## AuSn (Pnma)
PBEsol results
unit-cell edge length a: 8.661 angstrom
cell length b: 3.552 angstrom
c-axis lattice parameter: 5.550 angstrom
volumetric mass density: 12.28 g/cm3
average nearest-neighbour interatomic distance: 2.794 angstrom
min. internuclear distance: 2.794 angstrom
experiment: AuSn (NiAs type, P63/mmc): density = 11.6 g/cm³

## BaCa3Al8 (Cm), Sn at the Al position (Sn_Al) (site 2 of 4), 1-in-24 replacement
r2SCAN results
unit-cell edge length a: 9.931 angstrom
cell length b: 5.732 angstrom
c-axis lattice parameter: 10.09 angstrom
avg. dopant–NN distance (6 neighbors): 2.938 angstrom
volumetric strain based on volume per atom: 0.994 %

## MgTiGa2 (P4/mmm)
r2SCAN results
unit-cell edge length a: 4.077 angstrom
c-axis lattice parameter: 3.891 angstrom

## CsRb3Au4 (R-3m)
HSE06 results
unit-cell edge length a: 6.002 angstrom
c-axis lattice parameter: 29.47 angstrom
volumetric mass density: 6.380 g/cm3
average nearest-neighbour interatomic distance: 3.620 angstrom
min. internuclear distance: 3.606 angstrom

## HfNb2Ti3C6 (C2/m), Cl substituting for C (site 2 of 2), 1 in 18
r2SCAN results
unit-cell edge length a: 5.487 angstrom
cell length b: 9.509 angstrom
c-axis lattice parameter: 5.474 angstrom
avg. dopant–NN distance (6 neighbors): 2.456 angstrom
volumetric strain based on volume per atom: 2.894 %

## TiPd7 (I4/mmm)
r2SCAN results
unit-cell edge length a: 3.902 angstrom
c-axis lattice parameter: 15.61 angstrom
volumetric mass density: 11.08 g/cm3
average nearest-neighbour interatomic distance: 2.724 angstrom
min. internuclear distance: 2.712 angstrom

## Mg3ZnO4 (Imm2), Al substituting for Zn, 1 in 8
r2SCAN results
unit-cell edge length a: 3.484 angstrom
cell length b: 8.460 angstrom
c-axis lattice parameter: 6.016 angstrom
avg. dopant–NN distance (5 neighbors): 1.900 angstrom
volumetric strain based on volume per atom: 0.112 %

## SrPdIn (P31m)
PBEsol results
unit-cell edge length a: 7.533 angstrom
c-axis lattice parameter: 4.400 angstrom

## SbSeO, S substituting for Sb in a sheet, 1 in 10
PBEsol results
unit-cell edge length a: 3.716 angstrom
cell length b: 14.63 angstrom
out-of-plane distance between the outermost atoms: 2.278 angstrom
avg. dopant–NN distance (3 neighbors): 2.218 angstrom
ΔA_atom/A_atom: 1.350 %

## Hf4C3S (P63/mmc)
r2SCAN results
unit-cell edge length a: 3.341 angstrom
c-axis lattice parameter: 22.68 angstrom

## Zr3SnTe8 (P6_3mc)
PBEsol results
unit-cell edge length a: 7.970 angstrom
c-axis lattice parameter: 13.53 angstrom

## CuSiO3 (Pmma)
r²SCAN+D3(BJ) results
remark: not the ground state; doubtful
unit-cell edge length a: 8.596 angstrom
experiment: a = 8.774, b = 2.833, c = 4.636 Å (orthorhombic, CuGeO3 type, powder, standard setting, X-ray diffraction, on the paper's own axes)

## In3Ga5C6 (Pm)
r2SCAN results
unit-cell edge length a: 6.307 angstrom
cell length b: 3.465 angstrom
c-axis lattice parameter: 9.612 angstrom
volumetric mass density: 6.253 g/cm3
average nearest-neighbour interatomic distance: 2.042 angstrom
cell angle beta (conventional cell): 104.7 °

## MgSc2Au4In, (11-20) film, about 12 Å thick ({110} on the underlying cubic axes)
PBEsol results
unit-cell edge length a: 8.129 angstrom
cell length b: 8.160 angstrom
average nearest-neighbour interatomic distance: 2.801 angstrom
out-of-plane distance between the outermost atoms: 9.581 angstrom

## ScRh2Pt (P4/mmm), Ag substituting for Rh, 12.5% Ag
r2SCAN results
unit-cell edge length a: 3.953 angstrom
c-axis lattice parameter: 3.920 angstrom
avg. dopant–NN distance (12 neighbors): 2.817 angstrom
volumetric strain based on volume per atom: 1.497 %

## KYSiS4 (P2_1), Bi at the Si position (Bi_Si), 1-in-4 replacement
r2SCAN results
unit-cell edge length a: 6.566 angstrom
cell length b: 6.734 angstrom
c-axis lattice parameter: 8.645 angstrom
avg. dopant–NN distance (4 neighbors): 2.550 angstrom
volumetric strain based on volume per atom: 4.449 %